Calculated properties

Calculations on ScU3Cu8Si8 (space group I4mm) (+3% biaxial strain in the (001) plane) with MACE-MPA-0 (machine-learned potential) yield a strain energy Es of 10.40 meV atom⁻¹ and an avg. in-plane stress (+ = tension) of 3.505 GPa.
Calculations on trigonal Zr7W6O30 (space group No. 143) (in the Ti7W6O30 lattice) with DFT (PBEsol) (remark: without LO-TO splitting) yield a highest optical phonon frequency at Γ of 977 cm-1.
With r2SCAN+rVV10, we obtain for rhombohedral RaPdCl6 (space group No. 166) (remark: doubtful) an electron effective mass m* of 0.55 m0.
With DFT (PBEsol), we obtain for orthorhombic TlPbI3 (space group No. 63) (remark: doubtful) a hole conductivity effective mass (directional harmonic mean) of 0.636 m0.
With rev-vdW-DF2, we obtain for trigonal Sn3S4Te2 (space group No. 156) (+2% (0001) biaxial strain, out-of-plane dimension fixed) a DOS near EF (about ±0.2 eV) of 0.310 states/eV per atom, a strain energy Es of 6.969 meV atom⁻¹ and an avg. in-plane stress (+ = tension) of 2.119 GPa.
With SG4, we obtain for Ti2Pd2GaSb (space group Ama2) (at 2.5 GPa) an atomic volume of 17.9 Å3/atom.
Calculations on cubic H8As2ClF (space group No. 216) with DFT (PBEsol) yield a lowest optical phonon frequency at Γ (imaginary shown as negative) of -131.7 cm-1, a relative permittivity εr (electronic contribution, averaged over directions) of 3.804, a n∞ (orientational average) of 1.950 and an extraordinary minus ordinary refractive index of 0.000.
With PET-OMat-S (machine-learned potential), we obtain for RuCuCo (space group Pmm2) a bulk modulus B of 185 GPa.
Calculations on monoclinic Hf2PdSi2 (space group No. 12) with PET-OMat-S (machine-learned potential) yield a bulk modulus B of 160 GPa.
With r2SCAN+D3(BJ), we obtain for C2H4O2SSe (space group Pc) (at 6 GPa) an atomic volume of 9.4 Å3/atom. Measurements on C2H4O2SSe (Pc) at ambient pressure find a volume of 11.87 Å³/atom (173 K, diffraction).
With SevenNet-l3i5 (machine-learned potential), we obtain for rhombohedral HfV2CrC4 (space group No. 160) a bulk modulus B of 302 GPa.
With LDA (VWN), we obtain for MoGa (space group I41/amd) a DOS near EF (about ±0.2 eV) of 0.639 states/eV per atom.
Calculations on rhombohedral Pt (space group No. 166) with rev-vdW-DF2 yield a DOS near EF (about ±0.2 eV) of 1.902 states/eV per atom, a ⟨vF⟩ of 3.404 10⁵ m/s and a ΔE vs. FCC of 39.76 meV atom⁻¹.
Calculations on cubic RuIr3 (space group No. 221) with r2SCAN meta-GGA yield a DOS near EF (about ±0.2 eV) of 0.912 states/eV per atom and a ⟨vF⟩ of 6.826 10⁵ m/s.
Calculations on trigonal CoMn (space group No. 156) ((10-10) biaxial strain, ε = +2.4%) with DFT (PBEsol) yield a cell parameter along the c axis of 8.072 angstrom, a density of 8.996 g/cm³, a mean distance to the closest neighbouring atom of 2.419 angstrom, a minimum distance from Mn to its nearest neighbors of 2.409 angstrom, a maximum distance from Mn to its first-shell neighbors of 2.502 angstrom and a strain perpendicular to the (10-10) plane of -1.638 %.
With r2SCAN meta-GGA, we obtain for orthorhombic Ti2MoN3 (space group No. 71) (external pressure of 6 GPa) a cell parameter a of 2.962 angstrom, a unit-cell edge length b of 4.237 angstrom, a cell parameter along the c axis of 9.111 angstrom, a density of 6.789 g/cm³, a mean distance to the closest neighbouring atom of 2.090 angstrom and a minimum distance from N to its nearest neighbors of 2.067 angstrom.